Mn4InAlB4 in Cmmm, #65, spin polarization neglected
functional: WC
calculated band gap: 0.0 eV

AlTaO4 in Cmmm, #65, strained +3.6% in shear between [100] and [001]
functional: WC
calculated band gap: 1.8 eV

ZnCd5Te6 in P31m, #157
functional: r²SCAN
lattice constant a: 7.927 Å
lattice constant c: 7.511 Å
density: 5.659 g/cm³
mean distance to the nearest neighbour: 2.760 Å
shortest distance from Te to its first shell of neighbours: 2.662 Å
longest distance from Te to its first shell of neighbours: 2.856 Å

Ca4Ag2PbBi in R-3m
functional: PET-OMAD-S (machine-learned potential)
energy of formation: -0.6 eV/atom

MoSSe in P-6m2, #187
functional: PBE+D3(BJ)
hole mass (harmonic mean over directions): 0.789 m_e

Pb6Sn2Se3Te5 in Amm2, -0.5% biaxial strain in the (001) plane
functional: PET-OMat-S (machine-learned potential)
volume: 33 Å³/atom

TaNbVN3 in P3m1, #156, (0001) in-plane biaxial strain of +3.6%, no out-of-plane cell relaxation
functional: GGA-PBE
remark: doubtful
density of states within about 0.2 eV of the Fermi level: 0.156 states/eV per atom

WMoAl10 in P312, #149, at 4 GPa
functional: r²SCAN
density of states within about 0.4 eV of the Fermi level: 0.162 states/eV per atom

calcite-type GaBO3 in R-3c, #167
functional: r²SCAN
volume: 9 Å³/atom
experimental value: volume = 8.53 Å³/atom (100 K, diffraction)

Pb5Ge11 in P3m1, #156, (0001) biaxial strain, ε = +1%
functional: r²SCAN
volume: 29 Å³/atom

HfGeO4 in P-421m, #113, (001) biaxial strain, ε = +1.2%
functional: PW91
hole mass (harmonic mean over directions): 1.963 m_e

ScGa2AlO6 in R3, #146
functional: GGA-PBEsol
energy of formation: -2.6 eV/atom

Bi2ScIn3N6 in C2, #5
functional: DFT-LDA
mean electron mass: 0.28 m_e

HfSnS4 in Cmmm, #65, +0.75% [100] uniaxial strain
functional: GGA-PBEsol
lattice constant a: 8.520 Å
lattice constant b: 8.602 Å
lattice constant c: 3.711 Å
density: 5.194 g/cm³
mean distance to the nearest neighbour: 2.502 Å
shortest distance from S to its first shell of neighbours: 2.493 Å

Mo2SeTe3 in P3m1, #156, (0001) biaxial strain, ε = -1.2%
functional: rev-vdW-DF2
calculated smallest direct gap: 0.953 eV

Hf5Zr2N7 in C2/m, #12
functional: DFT-LDA
density of states within about 0.4 eV of the Fermi level: 0.308 states/eV per atom

Au2BiScO4 in P-3m1, #164, (0001) in-plane biaxial strain of +1.5%, no out-of-plane cell relaxation
functional: SevenNet-l3i5 (machine-learned potential)
energy relative to the unstrained cell: 4.141 meV/atom
mean in-plane stress, positive in tension: 2.621 GPa

InGa2Al3N6 in Cm
functional: PET-OMat-S (machine-learned potential)
energy of formation: -0.9 eV/atom

ZnCdGeSiO6 in R3, #146, +3% [0001] uniaxial strain
functional: r²SCAN
remark: doubtful
hole mass (harmonic mean over directions): 2.386 m_e

LaLuAl2O6 in P4/nbm, #125
functional: PBE+D3(BJ)
hole mass (harmonic mean over directions): 1.099 m_e

normal spinel Mg2SnO4
functional: HSE06@PBE
calculated smallest direct gap: 3.530 eV

Rb6BiAs in P4/mmm, at 4.5 GPa
functional: PBE+D3(BJ)
mean electron mass: 0.15 m_e

YCo5 in P6/mmm, -2.25% uniaxial strain along [0001]
functional: GGA-PBEsol
calculated band gap: 0.0 eV

Si3C2Ge in Imm2, #44, +1.6% [100] uniaxial strain, lateral dimensions fixed
functional: DFT-LDA
density of states within about 0.2 eV of the Fermi level: 0.130 states/eV per atom